Cs2CoF6 (Fm-3m): calculated and measured properties

Volume
- calculated, r2SCAN: 19.59 Å³/atom
- calculated, r2SCAN+U: 19.62 Å³/atom
- calculated, PET-OMat-S (machine-learned potential): 20.84 Å³/atom
- calculated, CHGNet 0.3.0 (machine-learned potential): 21.64 Å³/atom
- lab: 19.68 Å³/atom (diffraction)

Lattice constant a
- calculated, r2SCAN: 8.907 Å
- lab: 8.914 Å (diffraction)
- lab: 8.91 Å (K2PtCl6 type)
- lab: 8.905 Å